Computed values

Calculations on zinc telluride with QSGW with the vertex yield a vertex-corrected QSGW band gap of 2.81 eV and a minimum direct band gap from QSGW with vertex corrections of 2.81 eV. As measured, it has a band gap of 2.26 eV (bulk) and a band gap of 2.3 eV (bulk).

With QSGW with the vertex, we obtain for Mg5ZnO6 in C2/m a vertex-corrected QSGW band gap of 7.49 eV and a minimum direct band gap from QSGW with vertex corrections of 8.00 eV.

With QSGW with the vertex, we obtain for zircon-type ZrSiO4 a vertex-corrected QSGW band gap of 8.16 eV and a minimum direct band gap from QSGW with vertex corrections of 8.47 eV. In the lab, ZrSiO4 (I41/amd) shows a band gap of 6.5 eV (body-centred tetragonal, approximate).

Calculations on bixbyite In2O3 in Ia-3 with QSGW with the vertex yield a vertex-corrected QSGW band gap of 3.94 eV and a minimum direct band gap from QSGW with vertex corrections of 3.94 eV. As measured, it has a band gap of 2.7 eV (bixbyite, indirect, from optical absorption, approximate) and a band gap of 2.95 eV (ceramic, diffuse reflectance).

With QSGW with the vertex, we obtain for cadmium diarsenide in I4_122 a vertex-corrected QSGW band gap of 0.90 eV and a minimum direct band gap from QSGW with vertex corrections of 1.43 eV. Experiment gives it a band gap of 1.0 eV (tetragonal).

With QSGW with the vertex, we obtain for In2TeS2 in I4_1md a vertex-corrected QSGW band gap of 3.04 eV and a minimum direct band gap from QSGW with vertex corrections of 3.04 eV.

Calculations on chalcopyrite zinc silicon diarsenide in I-42d with QSGW with the vertex yield a vertex-corrected QSGW band gap of 2.03 eV and a minimum direct band gap from QSGW with vertex corrections of 2.03 eV. Experiment gives it a band gap of 1.74 eV (experimental pseudodirect gap quoted from Landolt-Börnstein) and a smallest direct gap of 2.13 eV (300 K, A transition, electroreflectance).

With QSGW with the vertex, we obtain for Ag2SnTe2Se in Cmc21 a vertex-corrected QSGW band gap of 0.72 eV and a minimum direct band gap from QSGW with vertex corrections of 0.72 eV.

With QSGW with the vertex, we obtain for In3AlO6 in R-3 a vertex-corrected QSGW band gap of 4.89 eV and a minimum direct band gap from QSGW with vertex corrections of 5.04 eV.

Calculations on MgHg2CdTe4 in I-42m with QSGW with the vertex yield a vertex-corrected QSGW band gap of 1.53 eV and a minimum direct band gap from QSGW with vertex corrections of 1.53 eV.

With QSGW with the vertex, we obtain for Sr3Ga2O6 in I4/mmm a vertex-corrected QSGW band gap of 4.48 eV and a minimum direct band gap from QSGW with vertex corrections of 5.17 eV.

With QSGW with the vertex, we obtain for barium zinc tantalum oxide in P-3m1 a vertex-corrected QSGW band gap of 6.27 eV and a minimum direct band gap from QSGW with vertex corrections of 6.49 eV.

Calculations on half-Heusler TiPtGe in F-43m with QSGW with the vertex yield a vertex-corrected QSGW band gap of 1.14 eV and a minimum direct band gap from QSGW with vertex corrections of 1.96 eV.